Within r2SCAN, As substituting for N (site 1 of 4) in Hf4ZrCN4 [I4mm] (1 in 20) is found to have a lattice constant a of 3.252 Å, a unit-cell parameter c of 23.04 Å, a ⟨d⟩ from the doped site to its 6 NNs of 2.491 Å and a relative change in mean atomic volume of 2.729 %.
Within r2SCAN, the Bi_Sn defect (site 4 of 4) in trigonal Au-Cu-Sn compound Au₅Cu₃Sn₈ [No. 164] (site fraction 1/24) is found to have a lattice constant a of 4.293 Å, a unit-cell parameter c of 21.42 Å, a ⟨d⟩ from the doped site to its 6 NNs of 2.882 Å and a relative change in mean atomic volume of 0.567 %.
Within PBEsol, the Sr_U defect in tetragonal uranium copper silicide UCu₂Si₂ [No. 139] (site fraction 1/5) is found to have a lattice constant a of 3.956 Å, a unit-cell parameter c of 9.837 Å, a ⟨d⟩ from the doped site to its 16 NNs of 3.108 Å and a relative change in mean atomic volume of 1.911 %.
Within PBEsol, NdVO4 [I41/amd] is found to have a lattice constant a of 7.280 Å and a unit-cell parameter c of 6.369 Å. Experimentally, it has a = 7.33, c = 6.43 Å (diffraction).
tetragonal scandium aluminum germanide ScAlGe [No. 139] was studied in r2SCAN, where its lattice constant a equals 3.951 Å, its unit-cell parameter c equals 13.73 Å, its density ρ equals 4.479 g cm⁻³, its mean distance to the closest neighbouring atom equals 2.745 Å and its shortest interatomic distance equals 2.744 Å.
Within r2SCAN+D3(BJ), Hf2TaS4Se2 [P-3m1] is found to have a lattice constant a of 3.581 Å and a unit-cell parameter c of 18.01 Å.
Ni3GeS4 [I-42m] was studied in PBEsol, where its lattice constant a equals 5.063 Å and its unit-cell parameter c equals 10.19 Å.
cubic V₃Si (trivanadium silicide) [No. 225] was studied in PBEsol, where its lattice constant a equals 5.862 Å, its density ρ equals 5.965 g cm⁻³, its mean distance to the closest neighbouring atom equals 2.538 Å and its mean nearest-neighbour (NN) distance of vanadium for a coordination number of 8 equals 2.538 Å. In the lab, V3Si (A15, Pm-3n) shows a density of 5.7 g/cm³.